First-principles data

Ag₇InO₄ (R3̄m, No. 166)
functional: MACE-MPA-0 (machine-learned potential)
remark: doubtful: it relaxed to a cell whose proportions differ from the given one's by over 8%
mean atomic volume: 19.1 A^3/atom

Hg₉Co₂K (P6/mmm, No. 191)
functional: GGA-PBEsol
remark: doubtful: it relaxed to a cell whose proportions differ from the given one's by over 8%
mean atomic volume: 20.4 A^3/atom

Ni₃PtCo₃Fe (Pmm2, No. 25), ε_[010] = -1.2%, uniaxial
functional: EAM (force field)
mean atomic volume: 11.3 A^3/atom

Ag₃LiCl₂Br₂ (P4mm, No. 99), ε_[100] = +2%, uniaxial
functional: GFN1-xTB (tight binding)
mean atomic volume: 22.4 A^3/atom

Zn₅CdS₆ (R3m, No. 160)
functional: Stillinger-Weber (force field)
mean atomic volume: 20.6 A^3/atom

GeSnO2 (P21/m), at 9 GPa
functional: PBE+D3(BJ)
mean atomic volume: 13.7 A^3/atom

Ir₂Si (P6₃/mmc, No. 194), P = 20 GPa
functional: r²SCAN
mean atomic volume: 12.9 A^3/atom

HfSiN (Cmmm, No. 65)
functional: GGA-PBE
mean atomic volume: 13.9 A^3/atom

3C-SiC (F4̄3m, No. 216), ε_biax = +1% in the (001) plane
functional: GGA-PBE
mean atomic volume: 10.6 A^3/atom
measured: unstrained SiC (F-43m): volume 10.35 Å³/atom (diffraction)

CrCuO₂ (C2/m, No. 12)
functional: PET-OMat-S (machine-learned potential)
remark: doubtful
mean atomic volume: 11.5 A^3/atom
measured: CrCuO2 (R-3m): volume 10.91 Å³/atom (diffraction)

PdPbS₂ (Imma, No. 74), P = 2 GPa
functional: GGA-PBEsol
mean atomic volume: 20.5 A^3/atom

Fe₃Mn (C2/m, No. 12), ε_[001] = +1.5%, uniaxial
functional: GGA-PBE
mean atomic volume: 11.0 A^3/atom

ordered InTe₀.₅Se₀.₅ (R3m, No. 160)
functional: LDA
mean atomic volume: 31.2 A^3/atom

Ga₅CuSe₈ (F4̄3m, No. 216)
functional: r²SCAN
mean atomic volume: 21.7 A^3/atom

Hf₅Sr (P2/m, No. 10)
functional: r²SCAN
mean atomic volume: 25.2 A^3/atom

ordered Cd₀.₅Hg₀.₅O (P4/mmm, No. 123), ε_[100] = +1.5%, uniaxial
functional: SevenNet-l3i5 (machine-learned potential)
mean atomic volume: 14.4 A^3/atom
measured: unstrained Cd0.5Hg0.5O (C2/m): volume 15.04 Å³/atom (diffraction)

B2 W₀.₅Mo₀.₅, ε_biax = -0.75% in the (001) plane
functional: EAM (force field)
mean atomic volume: 15.8 A^3/atom

C15 V₂Ta (Fd3̄m, No. 227), ε_[001] = +1%, uniaxial
functional: r²SCAN
mean atomic volume: 14.9 A^3/atom
measured: unstrained V2Ta (Fd-3m): volume 15.29 Å³/atom (diffraction)

PdFe (Pm3̄m, No. 221)
functional: SevenNet-0 (machine-learned potential)
remark: not the ground state
mean atomic volume: 14.2 A^3/atom

Ga₂In₃P₃As₂ (Imm2, No. 44)
functional: GGA-PBEsol
mean atomic volume: 24.2 A^3/atom

AlRhLi₂ (F4̄3m, No. 216), ε_[110] = +1.2%, uniaxial
functional: r²SCAN
mean atomic volume: 13.3 A^3/atom
measured: unstrained AlRhLi2 (F-43m): volume 13.57 Å³/atom (diffraction)

B₂SbN (P4̄m2, No. 115)
functional: GGA-PBEsol
mean atomic volume: 11.8 A^3/atom

rock-salt KCl (Fm3̄m, No. 225), P = 4 GPa
functional: PW91
mean atomic volume: 27.3 A^3/atom
measured: KCl (Fm-3m) at ambient pressure: volume 31.15 Å³/atom (diffraction)

Ga₅AlN₆ (Cm, No. 8)
functional: PET-OMAD-S (machine-learned potential)
mean atomic volume: 11.2 A^3/atom

ZnSn₂CuO₄ (P4mm, No. 99), P = 4 GPa
functional: r2SCAN+rVV10
mean atomic volume: 13.1 A^3/atom

ReMo₃S₈ (Pmm2, No. 25), ε_biax = -1% in the (010) plane
functional: PBE+D3(BJ)
mean atomic volume: 16.9 A^3/atom

GaAlAs2 (P3m1)
functional: PET-MAD-S 1.6 (machine-learned potential)
mean atomic volume: 22.9 A^3/atom

Pd₂Pt₂GeSi₃ (Pm, No. 6), ε_biax = -1.6% in the (001) plane
functional: GGA-PBEsol
mean atomic volume: 14.8 A^3/atom

anatase (TiO₂)
functional: LDA
mean atomic volume: 11.1 A^3/atom
measured: volume 11.35 Å³/atom (298 K, diffraction)

Ga2Al2N3P (Cm)
functional: GGA-PBE
mean atomic volume: 13.4 A^3/atom

Al₅InP₆ (Cm, No. 8)
functional: GFN1-xTB (tight binding)
mean atomic volume: 22.3 A^3/atom

ordered In₀.₅Al₀.₅N (P3m1, No. 156), ε_biax = -0.8% in the (0001) plane
functional: WC
mean atomic volume: 12.9 A^3/atom